First-principles data

Crystal  Symmetry  Method  Volume [Å³ per atom]  measured
KNaTl2O2  Cm  SevenNet-l3i5 (machine-learned potential)  23.4  -
lead hafnate (PbHfO3)  Ima2  HSE06  15.0  PbHfO3 (Pbam): volume 14.10 Å³/atom (100 K, diffraction)
Zn4P2BrCl  I-4  r2SCAN  22.6  -
CsRbPdSe2  Imm2  PET-OMat-S+D3(BJ) (machine-learned potential)  30.4  -